SrZnO2 (space group I-4m2) | r2SCAN | formation energy: -2.1 eV/atom
hexagonal Au₂SnSb (space group P-6m2) | r2SCAN | volume per atom: 23 A^3/atom
rhombohedral Ag₂HfO₃ (space group R3c) | HSE06 | calculated direct gap Eg^dir: 2.59 eV
monoclinic ordered Sn₀.₅Ge₀.₅Te (space group Cm) | HSE06 with spin-orbit coupling | Eg,dir − Eg (HSE06+SOC): 0.08 eV | Eg(HSE06) − Eg(HSE06+SOC): 0.14 eV
monoclinic NaBaTiNbO₆ (space group Cm) | HSE06 | calculated direct gap Eg^dir: 3.68 eV | density: 5.23 g cm⁻³
hexagonal ScV₃B₈ (space group P6/mmm) | r2SCAN | electrical resistivity at 300 K: 12 uOhm cm
monoclinic SnBi₆Sb₂Se (space group C2) | r2SCAN+rVV10 | energy width of the hyperbolic regime: 0.14 eV | C*ab: 1 | color coordinate L*: 92 | a*: 0.00 | colour coordinate b*: 0.0 | integrated solar absorptance A_sol of an optically flat surface: 22 %
orthorhombic CuBSeS (space group I2₁2₁2₁) | r2SCAN | electronic contribution to the dielectric constant from r2SCAN: 8.35
hexagonal Dy₂O₂S (space group P6₃/mmc), temperature: 300 | Boltzmann equation in PET-OMat, on a structure that the potential relaxed and DFT didn't | Tr(κL)/3 at room temperature (BTE, ML interatomic potential): 12.17 W/(m K) | κL along the highest-κL direction (BTE, MLIP, 300 K): 14.19 W/(m K) | MLIP-BTE phonon thermal conductivity at room temperature, minimised over all directions: 8.11 W/(m K) | max-to-min anisotropy ratio of the phonon thermal conductivity at room temperature from BTE calculations with a machine-learned force field: 1.75 | average lattice thermal conductivity without isotope scattering at room temperature from the Boltzmann transport equation with a machine-learned interatomic potential: 12.30 W/(m K) | MLIP-BTE average phonon linewidth normalized by frequency at room temperature: 1.20 %
monoclinic CuPdO₃ (space group C2/m) | r2SCAN+U | rigidity modulus: 61 GPa | modulus of elasticity in tension: 165 GPa
cubic Ba₂NiUO₆ (space group Fm-3m) | r2SCAN+U (remark: without LO-TO splitting) | highest optical phonon frequency at Γ: 739 cm-1 [lab value: highest zone-centre phonon 743 cm⁻¹ (powder, Raman)]
MgAl2Nb4O10 (space group Pnnm) | r2SCAN | rigidity modulus: 93 GPa | modulus of elasticity in tension: 235 GPa
(013)-oriented orthorhombic Sn₄GePI surface (space group Fdd2) | r2SCAN | surface energy: 0.3 J/m2
(110)-oriented orthorhombic HgAs₂ surface (space group Pna2₁) | r2SCAN | IP: 4.8 eV
rhombohedral Ba₃YRuO₆ (space group R-3c) | r2SCAN | formation energy: -2.7 eV/atom
trirutile NiTa₂O₆ | r2SCAN+U | net magnetization: 0.0 Bohr magnetons per atom
LaYSb2Se6 (space group P21/c), gap: HSE06, wavelength: 1310, height: 262 | MPB, on r2SCAN with the gap of HSE06 | minimum pitch between two waveguides at 1310 nm: 908 nm
Li3Zr3TiNi4In3Pb (space group Cm), temperature: 300, bands: hse06, carriers: electrons, doping: 19 | strained cells' levels (r2SCAN, without spin-orbit coupling) | conduction-band deformation potential: 0.2 eV
orthorhombic TiV₃Mn₆Fe₈Si₆ (space group Pmmm) | r2SCAN | K0: 250 GPa
LaS (space group P63/mmc) | r2SCAN | volume per atom: 26 A^3/atom [lab value: LaS (Fm-3m): volume 24.24 Å³/atom (diffraction)]
trigonal ZnHf₄Se₈ (space group P3m1) | r2SCAN+rVV10 | formation energy: -1.4 eV/atom
monoclinic Lu₆SeS₄ (space group C2/m) | r2SCAN | density: 9.03 g cm⁻³ | decomposition energy (negative if stable): 9 meV per atom | cohesive energy Ec: 5.49 eV/atom | density of states at the Fermi energy: 0.43 per eV per atom
orthorhombic ZnAl₂TiN₄ (space group Pmn2₁) | r2SCAN | volume per atom: 11 A^3/atom
monoclinic AlMoO₄ (space group C2/m) | r2SCAN | volume per atom: 10 A^3/atom